Calculated properties

r2SCAN+rVV10 run on Ba3NS (space group C2/c) finished: shortest Ba–N bond length = 2.61 Å, shortest Ba–S bond length = 3.06 Å
r²SCAN run on Nb4FeBi2 (space group I4/mcm) finished: antiferromagnetic-to-paramagnetic transition temperature = 293 K, mean-field transition temperature T_MF = 377 K, Curie-Weiss temperature θ_CW = -11 K, magnon bandwidth = 109 meV, fastest spin-wave speed = 29 km s⁻¹, slowest magnon speed = 21 km s⁻¹
r2SCAN+rVV10 with HSE06 band edges run on SnCdCuAgSe4 (space group I-4), gadolinium incorporated on the cadmium sublattice (GdCd), under the most favorable growth conditions for the defect finished: defect formation energy at the valence band maximum (q = +1) = 0.93 eV, defect formation energy at the valence band maximum (q = 0) = 1.53 eV
r²SCAN run on Zn2Ir3Ba (space group P6/mmm), 193Ir nuclear gamma resonance (NGR) spectrum finished: iridium quadrupole splitting Δ = -3.74 mm/s, principal EFG component V_zz at the Ir site = -24.0 ×10²¹ V/m², η of the EFG at Ir = 0.24
r2SCAN with spin–orbit coupling run on α-AuSe (space group C2/m) (remark: The undoped crystal's own electrons and holes change the coefficient by 10 μV/K or more up to 10²¹ per cm³ at 300 K, up to 10²¹ at 600 K and up to 10²¹ at 900 K, and the second set's often at heavier doping and lower temperature too. Those values, of which some even have their sign reversed, hang on the overlap, and on giving electrons and holes the same relaxation time. r2SCAN can close a real gap. HSE06 gives these bands no gap) finished: undoped Seebeck coefficient along the third-best conducting direction at 300 K = 7 μV K⁻¹
r²SCAN run on Au2RhSc (space group P4/mmm) finished: principal EFG component V_zz at the Au site = 13.1 ×10²¹ V/m², η of the EFG at Au = 0.55, absolute value of the nuclear quadrupole coupling constant of gold = 174 MHz, highest-frequency Au NQR line = 91.1 MHz
r²SCAN run on Sc3OsC4 (space group Immm) finished: principal EFG component V_zz at the Os site = 42.3 ×10²¹ V/m², η of the EFG at Os = 0.21, absolute value of the nuclear quadrupole coupling constant of osmium = 880 MHz, highest-frequency Os NQR line = 443 MHz
r²SCAN run on LiSmO2 (space group P21/c) finished: polaron-renormalized electron effective mass = 4.6 mₑ
r²SCAN run on PtFeZr4 (space group I422) finished: principal EFG component V_zz at the Fe site = -0.86 ×10²¹ V/m²
PBE0 run on V2Ta Laves phase (space group Fd-3m) finished: formation enthalpy = -0.17 eV/atom
r2SCAN+U run on V2TaMgO6 (space group P1) finished: rms displacement of V along the a axis at 298 K = 0.062 Å, square root of the b-axis mean-square displacement of V at 298 K = 0.062 Å, rms displacement of V along c at 298 K = 0.062 Å, rms displacement of O along the a axis at 298 K = 0.070 Å, square root of the b-axis mean-square displacement of O at 298 K = 0.070 Å, rms displacement of O along c at 298 K = 0.072 Å
r2SCAN shifted to the HSE06 gap run on Fr2Cu2F7 (space group C2/m) finished: direct absorption coefficient at 589 nm = 5.8 per μm
r²SCAN run on AuAcAsH (space group P3m1) finished: principal EFG component V_zz at the Au site = -8.61 ×10²¹ V/m², η of the EFG at Au = 0.00, absolute value of the nuclear quadrupole coupling constant of gold = 114 MHz, highest-frequency Au NQR line = 57.0 MHz
r2SCAN+rVV10 run on P63/mmc CuS(0001)/P-3m1 HfS2(0001) finished: minimum interfacial distance = 2.39 Å, interface dipole barrier = -0.11 eV
r2SCAN with spin–orbit coupling run on PtNi2 (space group Pnma) finished: orbital contribution to the Pt magnetic moment with spins oriented along the a axis = 0.112 μB, orbital magnetic moment of platinum with spins along c = 0.104 μB
r2SCAN+rVV10 run on BiInAu (space group C2/m), 197Au nuclear gamma resonance (NGR) spectrum finished: gold quadrupole splitting Δ = 1.15 mm/s, principal EFG component V_zz at the Au site = 10.9 ×10²¹ V/m², η of the EFG at Au = 0.02
r2SCAN+rVV10 and r2SCAN run on ZnCdSe2 (space group I-42d) finished: polaron mass for holes = 0.80 mₑ
r2SCAN+rVV10 run on C28H26FeN4O18 (space group P-1) finished: principal EFG component V_zz at the Fe site = 10.0 ×10²¹ V/m², η of the EFG at Fe = 0.83
r2SCAN+U run on W2MgO6 (space group Pmn21) finished: one-dimensional rms displacement of Mg atoms at 298 K = 0.082 Å, one-dimensional rms displacement of W atoms at 298 K = 0.053 Å, one-dimensional rms displacement of O atoms at 298 K = 0.077 Å
r²SCAN run on FeTiGe2 (space group P4/nmm) finished: antiferromagnetic-to-paramagnetic transition temperature = 780 K, mean-field transition temperature T_MF = 1650 K, magnon bandwidth = 721 meV
HSE06 with spin–orbit coupling run on LaBi3S6 (space group P21/m) finished: intrinsic σ/τ at 600 K = 2e-05 ×10¹⁸ per Ω m s
r²SCAN run on InPtIrZr (space group I-4m2) finished: absolute value of the nuclear quadrupole coupling constant of iridium = 284 MHz, highest-frequency Ir NQR line = 142 MHz, principal EFG component V_zz at the Pt site = -4.26 ×10²¹ V/m², η of the EFG at Pt = 0.00
G0W0@r2SCAN, plus r2SCAN's shift by spin-orbit coupling run on CuP2 (space group P21/c), r²SCAN-relaxed geometry finished: theoretical electronic band gap = 1.44 eV; vs expt.: band gap 1.55 eV (optical absorption edge at room temperature)
r2SCAN+rVV10 with HSE06 band edges run on 2D heterostructure BiOI/GeI2 (remark: this method failed a lab check: barrier for holes) finished: valence-band offset (GeI2 minus BiOI) = 0.534 eV
r²SCAN run on AuNi2La (space group Pmma) finished: absolute value of the nuclear quadrupole coupling constant of gold = 327 MHz, highest-frequency Au NQR line = 165 MHz
r2SCAN+rVV10 run on 1L MoSSe (S side down) in contact with Mg(0001) finished: ΔE_vac on adding the sheet = 0.122 eV
r2SCAN with spin–orbit coupling run on Pd3Ni3Sc2 (space group Pmmm) finished: magnetic anisotropy energy density = 0.058 MJ/m³, magnetocrystalline anisotropy energy = 0.014 meV per magnetic atom
HSE run on sinoite (Si2N2O), defect pair of oxygen on the nitrogen site and carbon incorporated on the nitrogen sublattice (ON–CN) (remark: C_N–O_N(0) is lower with its parts further apart) finished: spin magnetic moment in the 0 charge state = 0 μB
r2SCAN with spin–orbit coupling run on Ir2Co5 (space group C2/m) finished: m_orb(Ir) for M ∥ [1 0 0.14] = 0.122 μB, Ir orbital moment for magnetization along the b axis = 0.125 μB
DD-RSH-CAM run on cristobalite-type BPO4, interstitial copper (Cu(i)) (remark: further charges may be stable) finished: E(+1/-1) - E_VBM = 8.79 eV, E_CBM - E(+1/-1) = 3.63 eV
r²SCAN run on IrNiYb (space group Imma) finished: absolute value of the nuclear quadrupole coupling constant of iridium = 453 MHz, highest-frequency Ir NQR line = 229 MHz
r2SCAN with HSE06 band edges run on ZnAgPO4 (space group P21), zinc on the silver site (ZnAg), 2a (0.04, 0, -0.0) (remark: further charges may be stable) finished: E_CBM - E(+1/-1) = 0.17 eV